ordered Hf<sub>2</sub>Ge<sub>0.5</sub>Si<sub>0.5</sub> (space group P4/mcc), (101) surface, film 10.2 angstroms in thickness by r2SCAN+rVV10+SOC (remark: doubtful: it includes the strain energy of another functional's geometry) -> surface energy γ 2.48 J/m^2
I (space group C2), V<sub>I</sub><sup>0</sup> defect (site 1 of 4), 24-atom simulation cell, with respect to the elemental phases by PBE0 (remark: doubtful: it includes the strain energy of another functional's geometry) -> formation energy E<sub>f</sub> 1.25 eV
Mg2PdAu8 (space group C2/m) by r2SCAN meta-GGA -> a-axis lattice constant 14.78 Å, b-axis length 4.062 Å, lattice constant c 6.509 Å, D<sub>calc</sub> 15.28 g/cm³, average nearest-neighbor distance 2.833 Å, β (conventional cell) 105.8 degrees
WFe<sub>5</sub>Al<sub>4</sub> (space group P4/mmm), (110) surface, film 8.1 angstroms in thickness by DFT (PBEsol) -> surface energy γ 2.42 J/m^2
MgCdZnTe3 (space group Cm) by DFT (PBEsol) -> hole conductivity effective mass (directional harmonic mean) 0.262 m_e, Hill shear modulus 15.44 GPa, Hill Young's modulus E<sub>H</sub> 41.25 GPa, Poisson's ratio (Voigt–Reuss–Hill average) 0.336, longitudinal sound speed in the polycrystalline material 3.499 km/s
Cd2SnBr6 (space group C2/m) by HSE06+D3(BJ) -> calculated largest spacing between adjacent energy levels near the Fermi level 2.990 eV, calculated E<sub>gap</sub> (HOMO-LUMO) 2.990 eV
CrFeSi (space group F-43m) by r2SCAN+rVV10 -> calculated E<sub>gap</sub> (HOMO-LUMO) 0.000 eV
Co<sub>2</sub>Au<sub>10</sub>In<sub>3</sub>Sn (space group Cm) by HISS (remark: doubtful: it includes the strain energy of another functional's geometry) -> ΔE<sub>mix</sub> vs. Pm CoAu<sub>5</sub>In<sub>2</sub> and Pm CoAu<sub>5</sub>Sn<sub>2</sub> -13.08 meV atom⁻¹
β-RbCrCl3 (space group C2/m), (100) surface, 6.0 Å film by HISS (remark: not the ground state) -> IP 5.85 eV
MgRuGa (space group Amm2) by r2SCAN+SOC -> calculated energy band gap 0.00 eV
orthorhombic GeS (space group Pnma) by DFT-LDA -> mean atomic volume 19.1 Å^3/atom; vs measured: volume = 20.48 Å³/atom (diffraction)
CrIr<sub>8</sub> (space group I4/mmm), Cu<sub>Ir</sub> defect (next to 1 Cr and 11 Ir), substitution level 1/24 by r2SCAN meta-GGA -> substitution energy E<sub>sub</sub> 0.69 eV
Ba<sub>2</sub>SrO<sub>3</sub> (space group Immm) by MACE-MPA-0 (machine-learned potential) -> bulk modulus 69 GPa
HfV2Ga4 (space group I4/mmm) by WC -> density of states within about 0.2 eV of the Fermi energy 0.373 states/eV per atom
SiO<sub>2</sub> (space group P6<sub>3</sub>22), Cu<sub>Si</sub> defect, substitution level 1/12 by optB88-vdW (remark: doubtful: it includes the strain energy of another functional's geometry) -> substitution energy E<sub>sub</sub> 10.46 eV
Fe<sub>3</sub>Al (space group Fm-3m), Cu<sub>Fe</sub> defect (next to 8 Fe), substitution level 1/24 by BEEF-vdW (remark: doubtful: it includes the strain energy of another functional's geometry) -> substitution energy E<sub>sub</sub> 0.67 eV
Nb<sub>2</sub>MoAl<sub>9</sub> (space group C2/m), Nb<sub>Al</sub><sup>0</sup> defect (site 3 of 5), 36-atom simulation cell, with respect to the elemental phases by HSE06 hybrid DFT (remark: doubtful: it includes the strain energy of another functional's geometry) -> formation energy E<sub>f</sub> 2.03 eV
Hf<sub>4</sub>Fe (space group I4/m), (100) surface, film 7.7 angstroms in thickness by LDA+SOC -> magnetic moment 0.00 μB/atom
PdPt3O2Cl4 (space group C2/m) by DFT (PBEsol) -> conduction-band effective mass 1.15 m_e
NbRhNi (space group Amm2), (100) surface, film 13.5 angstroms in thickness by DFT-LDA (remark: doubtful: it includes the strain energy of another functional's geometry) -> surface energy γ 2.74 J/m^2
V<sub>3</sub>Al (space group P4/mmm), (110) surface, film 4.3 angstroms in thickness by HSE06 hybrid DFT -> calculated energy band gap 0.00 eV; vs measured: bulk V3Al (A15, Pm-3n): band gap = 0 eV (a metal, no gap)
KRhTe<sub>2</sub> (space group P-3m1), (10-10) surface, film 17.7 angstroms in thickness by DFT (PBEsol) -> calculated minimum direct band gap 0.295 eV
ordered HfS<sub>1.5</sub>Se<sub>0.5</sub> (space group Pm), free-standing 2D crystal, 1L by optB88-vdW -> hole conductivity effective mass (directional harmonic mean) 0.238 m_e
Sr<sub>2</sub>Mg<sub>3</sub>Ag<sub>2</sub> (space group C2/m), Au<sub>Mg</sub> defect (next to 4 Ag and 2 Mg), substitution level 1/12 by r2SCAN+rVV10 (remark: doubtful: it includes the strain energy of another functional's geometry) -> substitution energy E<sub>sub</sub> -0.72 eV
Ta<sub>5</sub>Sn, (010)-oriented film, ~14 Å thick ({110} of the parent cubic lattice), outermost Ta replaced by Nb by PBEsol+DMFT -> largest persistent d-electron local moment in the paramagnet 0.197 Bohr magnetons, largest unscreened (instantaneous) d-shell local moment 1.792 Bohr magnetons, quasiparticle mass renormalization 1.081
MgInAlTe4 (space group I-4) by RS-DDH -> calculated largest spacing between adjacent energy levels near the Fermi level 2.168 eV, calculated E<sub>gap</sub> (HOMO-LUMO) 2.168 eV
RuAgO<sub>4</sub> (space group P-1), (010) surface, film 9.6 angstroms in thickness by r2SCAN meta-GGA -> calculated energy band gap 0.00 eV
YLuO3 (space group R-3), (0001) surface, 9.9 Å film by r2SCAN meta-GGA -> conduction band minimum below the vacuum level 0.82 eV
WP<sub>2</sub> (space group C2/m), Si<sub>P</sub> defect (8-fold site), substitution level 1/24 by r2SCAN meta-GGA -> a-axis lattice constant 8.514 Å, b-axis length 3.190 Å, lattice constant c 7.459 Å, average bond length at the dopant site (8 nearest neighbors) 2.634 Å, change in average atomic volume 0.160 %
KOsF6 (space group R-3), (11-20) surface, 3.8 Å film by r2SCAN meta-GGA -> magnetic moment 0.38 μB/atom
Ni<sub>2</sub>Cu<sub>3</sub>Ag<sub>3</sub>Al<sub>2</sub> (space group Pm) by DFT (PBEsol) -> mean atomic volume 13.5 Å^3/atom
Ba2CuGa7 (space group P4mm), neutral Ga vacancy (site 3 of 5), 30-atom cell, from the pure elements by DFT (PBEsol) (remark: doubtful) -> formation energy E<sub>f</sub> 1.49 eV